C12: calculated and measured

### KNbO3 (Pm-3m)
| source | value | notes |
|---|---|---|
| HSEsol | 87.4 GPa | calculated |
| PBE0 | 85.7 GPa | calculated |
| PBEsol | 76.63 GPa | calculated |
| experiment | 80 GPa | cubic, high-temperature cubic phase |

### trigonal Se (P3121)
| source | value | notes |
|---|---|---|
| PBE | 2.54 GPa | calculated |
| PET-OMat-S+D3(BJ) (machine-learned potential) | 10.23 GPa | calculated |
| r2SCAN | 5.41 GPa | calculated |
| experiment | 6.6 GPa | at room temperature, on a single crystal |
| experiment | 7.1 GPa | hexagonal, single crystal, 300 K |

### CeRhIn5 (P4/mmm)
| source | value | notes |
|---|---|---|
| PBEsol | 39.8 GPa | calculated |
| LDA | 44.8 GPa | calculated |
| r²SCAN+D4 | 37.8 GPa | calculated |
| experiment | 45.8 GPa | tetragonal HoCoGa5 type, single crystal, 300 K, resonant ultrasound spectroscopy |

### V8C7 (P4332)
| source | value | notes |
|---|---|---|
| r2SCAN | 123 GPa | calculated |
| experiment | 105 GPa | - |

### FeSi-type MnSi
| source | value | notes |
|---|---|---|
| PBE | 112.9 GPa | calculated |
| MACE-MPA-0 (machine-learned potential) | 84.89 GPa | calculated |
| r2SCAN | 102.7 GPa | calculated |
| experiment | 84.95 GPa | cubic B20, single crystal, 34 K, resonant ultrasound spectroscopy |
| experiment | 85 GPa | B20 cubic, 6.5 K |
| experiment | 85.23 GPa | single crystal, 6.5 K, ultrasonic pulse-echo |
| experiment | 86.96 GPa | cubic B20, single crystal, 300 K, resonant ultrasound spectroscopy |

### antifluorite Mg2Ge (Fm-3m)
| source | value | notes |
|---|---|---|
| r2SCAN | 22.29 GPa | calculated |
| HSE06 | 21.8 GPa | calculated |
| PBE | 21.16 GPa | calculated |
| experiment | 23 GPa | - |

### beta-Si3N4
| source | value | notes |
|---|---|---|
| PBE | 181 GPa | calculated |
| PBEsol | 190.4 GPa | calculated |
| r2SCAN | 197.8 GPa | calculated |
| experiment | 195 GPa | single crystal, Brillouin scattering |

### rock-salt PbTe (Fm-3m)
| source | value | notes |
|---|---|---|
| r2SCAN | 6.41 GPa | calculated |
| LDA | 4.22 GPa | calculated |
| PBE0 | 5.7 GPa | calculated |
| experiment | 7.7 GPa | altaite, 298 K |
| experiment | 7.64 GPa | single crystal, 303.2 K |
| experiment | 7 GPa | single crystal, 300 K |
| experiment | 7.68 GPa | rock salt, single crystal |

### cubic BP
| source | value | notes |
|---|---|---|
| PBEsol | 80.78 GPa | calculated |
| HSE06 | 78.2 GPa | calculated |
| PBE | 72.8 GPa | calculated |
| experiment | 100 GPa | zincblende, 298 K, Brillouin scattering |

### matlockite-type SrClF (P4/nmm)
| source | value | notes |
|---|---|---|
| PBE0 | 26.2 GPa | calculated |
| r2SCAN | 28.7 GPa | calculated |
| PBEsol | 29.15 GPa | calculated |
| experiment | 29.6 GPa | ultrasonic and Brillouin scattering |

### Ti3Al (P63/mmc)
| source | value | notes |
|---|---|---|
| r2SCAN | 91.9 GPa | calculated |
| PBEsol | 92.61 GPa | calculated |
| PET-OMAD-S (machine-learned potential) | 828.8 GPa | calculated |
| experiment | 89 GPa | single crystal, rectangular parallelepiped resonance |

### tetragonal AgGaS2
| source | value | notes |
|---|---|---|
| PBEsol | 65.08 GPa | calculated |
| PBE | 52.1 GPa | calculated |
| LDA | 72.51 GPa | calculated |
| experiment | 58.4 GPa | tetragonal, single crystal, 298 K |
| experiment | 56 GPa | average of published measurements |

### AlB2-type CrB2 (P6/mmm)
| source | value | notes |
|---|---|---|
| LDA | 184 GPa | calculated |
| PBE | 138 GPa | calculated |
| r2SCAN | 90.9 GPa | calculated |
| experiment | 117.3 GPa | single crystal, 300 K, rectangular parallelepiped resonance |

### C40 VSi2
| source | value | notes |
|---|---|---|
| PBE | 56.18 GPa | calculated |
| r2SCAN | 56.76 GPa | calculated |
| LDA | 63.27 GPa | calculated |
| experiment | 50.6 GPa | experimental value quoted from Chu et al. 1996 |

### NaClO3 (P213)
| source | value | notes |
|---|---|---|
| PBEsol | 14.2 GPa | calculated |
| HSE06 | 14 GPa | calculated |
| PBE0 | 13.8 GPa | calculated |
| experiment | 14.1 GPa | single crystal, 293 K, ultrasonic |
| experiment | 14.2 GPa | cubic, single crystal, 298 K |
| experiment | 13.9 GPa | single crystal, 299 K |
| experiment | 21.6 GPa | 77 K, ultrasonic pulse superposition |

### NdB6 (Pm-3m)
| source | value | notes |
|---|---|---|
| HSE06 | 29.6 GPa | calculated |
| PBE0 | 30.7 GPa | calculated |
| PBE | 31.7 GPa | calculated |
| experiment | 73 GPa | single crystal, 200 K, ultrasonic |